Calculated properties

gallium vanadate (P2/c, no. 13) by DFT-r2SCAN -> energy of formation -2.3 eV/atom
Cu2GeTe2S (Imm2) by DFT-r2SCAN -> energy of formation -0.2 eV/atom
CdGa4ON4 (Imm2, no. 44), no spin by DFT-r2SCAN -> energy of formation -0.7 eV/atom
CaZr2O2N2 (Pnma) by rev-vdW-DF2 -> energy of formation -2.5 eV/atom
GaGe2Si4As (I-4, no. 82) by DFT-r2SCAN -> energy of formation 0.0 eV/atom
Sr2AlSiBO7 (P21, no. 4) by DFT-r2SCAN -> energy of formation -3.2 eV/atom
lithium barium rhenium nitride LiBa2ReN4 (P21/m, no. 11) by DFT-r2SCAN -> energy of formation -1.0 eV/atom
molybdenum ditelluride (R-3m, no. 166) by r2SCAN+rVV10 -> energy of formation -0.3 eV/atom; vs experimental value: MoTe2 (P21/m): formation enthalpy -84 kJ/mol, or -0.2902 eV/atom (powder, 298.15 K, quoted from O'Hare and Hope)
tungsten aluminum silicide W2AlSi3 (P4mm, no. 99) by DFT-r2SCAN -> energy of formation -0.3 eV/atom
CrVO4-type VPO4 (Cmcm) by DFT-r2SCAN -> energy of formation -2.5 eV/atom
calcium vanadium oxide CaV2O4 (P21/c, no. 14) by r2SCAN+U -> energy of formation -2.8 eV/atom
thallium mercury aluminum chloride Tl2Hg4AlCl9 (P1, no. 1) by HSEsol -> energy of formation -1.0 eV/atom
lead phosphide PbP (Pmma, no. 51) by DFT-r2SCAN -> energy of formation 0.0 eV/atom
barium praseodymium phosphide BaPr5P4 (P-3m1, no. 164), no spin by r2SCAN+rVV10 -> energy of formation -1.4 eV/atom
GeSi2O6 (C2, no. 5) by DFT-r2SCAN -> energy of formation -2.6 eV/atom
GdSiBO5 (P21/c, no. 14) by DFT-r2SCAN -> energy of formation -3.2 eV/atom
Na9Sr(CN2)5(N3) (P4/mmm, no. 123) by DFT-r2SCAN -> energy of formation -0.6 eV/atom
PbBi4Ta2O11Te (P2/c, no. 13) by DFT-r2SCAN -> energy of formation -1.9 eV/atom
ZnGa2Te2Se2 (C2, no. 5) by r2SCAN+rVV10 -> energy of formation -0.6 eV/atom
Zr2WN2 (I4/mmm) by DFT-r2SCAN -> energy of formation -1.5 eV/atom
La2AcPo3 (Immm) by DFT-r2SCAN -> energy of formation -1.5 eV/atom
palladium telluride Pd2Te3 (R-3m, no. 166) by r2SCAN+rVV10 -> energy of formation -0.3 eV/atom
thorium protactinium carbide Th3PaC4 (R-3m, no. 166) by DFT-r2SCAN -> energy of formation -0.5 eV/atom
rubidium nickel fluoride Rb2NiF5 (P4/mmm, no. 123) by r2SCAN+U -> energy of formation -2.6 eV/atom
cobalt nickel silicide CoNi3Si8 (Pm-3m, no. 221) by DFT-r2SCAN -> energy of formation -0.4 eV/atom
PbSnO3 (P63mc) by DFT-r2SCAN -> energy of formation -1.4 eV/atom
K2Na2InAl3Bi4Sb12 (Pm) by r2SCAN+rVV10 -> energy of formation -0.3 eV/atom
strontium cadmium oxide SrCdO2 (Pmmn, no. 59) by DFT-r2SCAN -> energy of formation -2.1 eV/atom
RbBaSb (P63/mmc) by DFT-r2SCAN -> energy of formation -1.0 eV/atom
lanthanum monoxide (Fm-3m, no. 225) by DFT-PBEsol -> energy of formation -2.9 eV/atom
In8Pb2Sn intermetallic (R-3m, no. 166) by DFT-r2SCAN -> energy of formation 0.0 eV/atom
lithium scandium zirconium nitride LiSc5Zr3N9 (Imm2, no. 44) by DFT-r2SCAN -> energy of formation -2.0 eV/atom